Calculated properties

Sr3HfTi2O9 [P-3m1, #164]
functional: GW (G0W0@r2SCAN)
calculated smallest direct gap: 4.41 eV
QP renormalization factor Z_VBM: 0.75
quasiparticle weight at the conduction band minimum: 0.76
bandgap calculated with spin–orbit coupling (SOC): 4.19 eV
calculated lowest direct energy gap with spin–orbit effects: 4.39 eV

t-CPPD (Ca2P2O7·2H2O)
functional: HSE06
calculated smallest direct gap: 7.15 eV
bandgap calculated with spin–orbit coupling (SOC): 7.05 eV

Na3As [P63cm]
functional: HSE06
calculated smallest direct gap: 0.72 eV
bandgap calculated with spin–orbit coupling (SOC): 0.65 eV

Rb2AgF4 [I4/mmm, #139]
functional: HSE06
calculated smallest direct gap: 1.35 eV

Cu4FeGe2S7 [C2, #5]
functional: HSE06
calculated smallest direct gap: 1.85 eV

MgC2 [P42/mnm]
functional: HSE06
calculated smallest direct gap: 3.99 eV
bandgap calculated with spin–orbit coupling (SOC): 3.77 eV

LiZnPO4 [R3, #146]
functional: r2SCAN
calculated smallest direct gap: 4.92 eV

TlHoSe2 [R-3m, #166]
functional: HSE06
remark: 4f levels left out
calculated smallest direct gap: 2.54 eV
bandgap calculated with spin–orbit coupling (SOC): 1.56 eV
calculated lowest direct energy gap with spin–orbit effects: 2.38 eV

LiY2PtO6 [P2_1/c, #14]
functional: HSE06
calculated smallest direct gap: 1.12 eV

C10H8CoN6O4S2 [P-1, #2]
functional: HSE06
calculated smallest direct gap: 2.04 eV

La6MgSn2S14 [P3]
functional: HSE06
calculated smallest direct gap: 3.28 eV
bandgap calculated with spin–orbit coupling (SOC): 3.01 eV
calculated lowest direct energy gap with spin–orbit effects: 3.26 eV

Sr4V2O4(Se2O5)(SeO3)4 [Fdd2, #43]
functional: HSE06
calculated smallest direct gap: 4.15 eV
bandgap calculated with spin–orbit coupling (SOC): 4.14 eV
measured: band gap 2.66 eV (powder, UV-vis diffuse reflectance)